Simulation summary

When TiPd<sub>5</sub> (Cmmm) is calculated with HSE06, the average volume per atom is 14.8 A^3/atom.
When Hg<sub>3</sub>PtSn<sub>8</sub> (Pm-3m) is calculated with HSE06, the average volume per atom is 27.4 A^3/atom.
When In<sub>2</sub>AsAlSb<sub>4</sub> (Pm) is calculated with optB88-vdW, the average volume per atom is 34.0 A^3/atom.
When Ca2Sn3O8 (C2/m) is calculated with PBEsol, the average volume per atom is 13.8 A^3/atom.
When InGa<sub>3</sub>AlN<sub>5</sub> (R3m) is calculated with PET-OMat-S (machine-learned potential), the average volume per atom is 12.4 A^3/atom.
We ran EAM (force field) on ZrCuAl (Imma) and found that its average volume per atom is 16.4 A^3/atom.
We ran GFN1-xTB (tight binding) on c-boron phosphide (-1% isotropic strain within the (110) plane) and found that its average volume per atom is 11.8 A^3/atom. In the lab, unstrained BP (F-43m) shows a volume of 11.77 Å³/atom (diffraction).
When B<sub>2</sub>Al<sub>2</sub>PAs<sub>3</sub> (Cm) is calculated with HSE06, the average volume per atom is 17.6 A^3/atom.
We ran LDA on TiMoRu (P4/nmm) and found that its average volume per atom is 14.3 A^3/atom.
We ran r2SCAN on Heusler Co2MnSb (Fm-3m) (at 3 GPa) and found that its average volume per atom is 13.1 A^3/atom.
We ran EAM (force field) on Zr<sub>2</sub>PdAl<sub>3</sub> (R-3m) (uniaxially strained by +3% along [1-100]) (remark: doubtful: it relaxed to a cell whose proportions differ from the given one's by over 8%) and found that its average volume per atom is 18.5 A^3/atom.
When Cu6SnSb (Fm-3m) is calculated with r2SCAN, the average volume per atom is 14.2 A^3/atom.
When CaNiSiGe<sub>2</sub> (I4mm) is calculated with AM05, the average volume per atom is 17.2 A^3/atom.
We ran vdW-DF2 on LuCoIrGe2 (I-4m2) and found that its average volume per atom is 18.0 A^3/atom.
We ran PBEsol on Hf<sub>2</sub>Nb<sub>5</sub>VS<sub>12</sub> (P1) and found that its average volume per atom is 20.0 A^3/atom.
We ran PBEsol on RbAg<sub>2</sub>AuS<sub>2</sub> (C2/m) (+0.8% isotropic strain within the (010) plane) and found that its average volume per atom is 27.8 A^3/atom.
When Hf<sub>2</sub>GaPb<sub>3</sub> (P-4m2) (under 3 GPa) is calculated with PBEsol, the average volume per atom is 22.5 A^3/atom.
When TlGa<sub>2</sub>AlAs<sub>4</sub> (I-42m) is calculated with WC, the average volume per atom is 24.5 A^3/atom.
When MoTaN (P4/nmm) is calculated with r2SCAN, the average volume per atom is 12.7 A^3/atom. As measured, it has a volume of 12.34 Å³/atom (diffraction).
We ran PET-OMAD-S (machine-learned potential) on rhombohedral barium titanate (R3m) (+1.6% isotropic strain within the (0001) plane) and found that its average volume per atom is 13.1 A^3/atom. As measured, unstrained BaTiO3 (R3m) has a volume of 12.84 Å³/atom (diffraction).
When Mg<sub>2</sub>Zr<sub>3</sub>In<sub>3</sub> (C222) is calculated with vdW-DF2, the average volume per atom is 24.1 A^3/atom.
We ran HSE12s on WMo<sub>3</sub>N<sub>4</sub> (P-3m1) and found that its average volume per atom is 9.7 A^3/atom.
When GaN (P42/mnm) is calculated with AM05, the average volume per atom is 11.9 A^3/atom. In experiments on GaN (P63mc), the volume is 11.52 Å³/atom (diffraction).
We ran revTPSS on Ta<sub>2</sub>HfW<sub>5</sub> (P-4m2) and found that its average volume per atom is 16.6 A^3/atom.
When BaScAu<sub>2</sub>Ga<sub>2</sub> (P-3m1) is calculated with PBEsol, the average volume per atom is 22.5 A^3/atom.
We ran MS1 on RbK4AuP2 (R-3m) and found that its average volume per atom is 31.4 A^3/atom.
We ran BEEF-vdW on Ge<sub>2</sub>Bi<sub>2</sub>S<sub>5</sub> (P-3m1) and found that its average volume per atom is 25.1 A^3/atom.
We ran LDA on RbBC (P63/mmc) and found that its average volume per atom is 12.2 A^3/atom.
We ran LDA on KNa<sub>2</sub>Bi (Fm-3m) and found that its average volume per atom is 28.1 A^3/atom.
We ran r²SCAN+SOC on Ta2AlC MAX phase (P63/mmc) (-1.2% biaxial strain in the (10-10) plane) and found that its average volume per atom is 14.0 A^3/atom.
We ran PBEsol+D3 on Zn<sub>3</sub>SeTe<sub>2</sub> (I-4m2) and found that its average volume per atom is 25.2 A^3/atom.
We ran PET-OMat-S (machine-learned potential) on MgHg<sub>3</sub>Se<sub>2</sub>Te<sub>2</sub> (Cmm2) and found that its average volume per atom is 32.9 A^3/atom.